PrCd (Pm-3m): theory against experiment

Volume: calculated: r2SCAN meta-GGA 29 Å³/atom | experiment: 27.87 Å³/atom (diffraction)